When orthorhombic RuB2 (-2.4% uniaxial strain along [100], other dimensions held) is calculated with PBEsol, the avg. NN distance rNN is 1.912 Å, the shortest B–X distance (X in the first shell) is 1.791 Å and the longest B bond length in the first coordination shell is 1.854 Å.

We ran MACE-MPA-0 (machine-learned potential) on NiCu2 [Immm, No. 71] and found that its V/N is 11.6 Å3/atom.

We ran PBEsol on In4PAs2Sb [P3m1] and found that its lowest ω_opt(Γ) (< 0 if imaginary) is 28.75 cm-1.

We ran LAK on NdFeO3 [Pm-3m] (at 20 GPa) (remark: not the ground state) and found that its density of electronic states g(E) within roughly 0.2 eV on either side of the Fermi level is 1.253 states/eV per atom, its DOS spin polarization near EF is 71.09 % and its maximum spin magnetic moment on a single atom is 3.171 μ_B. Experiment gives NdFeO3 (orthorhombic perovskite, Pnma) at ambient pressure an ordered moment of 4.6 μB (for Fe, neutron diffraction).

When Cd2FeClBr5 [P3m1, No. 156] is calculated with rVV10, the V/N is 27.2 Å3/atom.

When InAlO3 [Pm-3m, No. 221] (at 6 GPa) is calculated with revPBE, the density of electronic states g(E) within roughly 0.2 eV on either side of the Fermi level is 0.252 states/eV per atom.

When TiO2 [Fd-3m, No. 227] (+0.75% biaxial strain in the (001) plane) is calculated with PET-OMAD-S (machine-learned potential), the V/N is 24.2 Å3/atom. Experiment gives unstrained TiO2 (P42/mnm) a volume of 10.39 Å³/atom (300 K, diffraction).

We ran PBE+D3(BJ) on AlGaN2 [P4/mmm, No. 123] (remark: without LO-TO splitting) and found that its highest Γ-point phonon frequency is 649 cm-1.

When Li4Ga4SSe7 [P3m1, No. 156] is calculated with LDA (remark: doubtful: it includes the strain energy of another functional's geometry), the ΔEf is -0.63 eV atom⁻¹.

We ran MACE-MPA-0 (machine-learned potential) on HfSn3Te8 [R-3m, No. 166] (remark: without LO-TO splitting) and found that its highest Γ-point phonon frequency is 146 cm-1.

When CaZrO3 [P3m1, No. 156] (+2% biaxial strain in the (0001) plane, other dimensions held) is calculated with LDA, the E_strain is 12.08 meV atom⁻¹ and the mean biaxial stress (tension positive) is 8.111 GPa.

We ran r2SCAN on Ag3Bi [Pm-3m, No. 221] (remark: doubtful: it includes the strain energy of another functional's geometry) and found that its ΔEf is 0.14 eV atom⁻¹.

When ZrTiGe2Si2 [C2] is calculated with r2SCAN, the density of electronic states g(E) within roughly 0.2 eV on either side of the Fermi level is 0.325 states/eV per atom.

We ran HSE06 on Ge2TiSnO6 [R3m, No. 160] and found that its theoretical smallest direct gap is 2.926 eV.

When MoGePt [I4mm, No. 107] is calculated with optB86b-vdW (remark: doubtful), the density of electronic states g(E) within roughly 0.2 eV on either side of the Fermi level is 0.209 states/eV per atom.

When HfMoCN [P3m1, No. 156] is calculated with r2SCAN, the V/N is 11.2 Å3/atom.

We ran HSE03 on an ultrathin sheet of Cr2F3Cl3 (+2.4% uniaxial strain in its plane, at right angles to a shortest lattice vector) (remark: doubtful) and found that its ionisation energy is 8.03 eV.

We ran MACE-MPA-0 (machine-learned potential) on Lu2GaScSe6 [P-6m2, No. 187] and found that its ΔEf is -1.35 eV atom⁻¹.

We ran HSE06@PBE on cubic HfO2 [Fm-3m, No. 225] and found that its theoretical bandgap energy is 5.54 eV. In experiments on HfO2 (phase not stated), the band gap is 5.5 eV (approximate).

We ran MACE-MPA-0 (machine-learned potential) on Cd2SnSiN4 [Pc, No. 7] and found that its ΔEf is -0.17 eV atom⁻¹.

We ran PBEsol on MoCu3 [P-6m2, No. 187] and found that its ΔEf is 0.20 eV atom⁻¹.

We ran PBEsol on AlTaC2 [P4/mmm, No. 123] and found that its theoretical bandgap energy is 0.00 eV.

When L12 NbCo3 is calculated with r2SCAN, the V/N is 11.7 Å3/atom.

We ran SevenNet-l3i5+D3(BJ) (machine-learned potential) on SnS2 [I-42d, No. 122] and found that its ΔEf is -0.42 eV atom⁻¹. When SnS2 (hexagonal, P-3m1) is measured, the formation enthalpy is -153.6 kJ/mol, or -0.5307 eV/atom (298.15 K).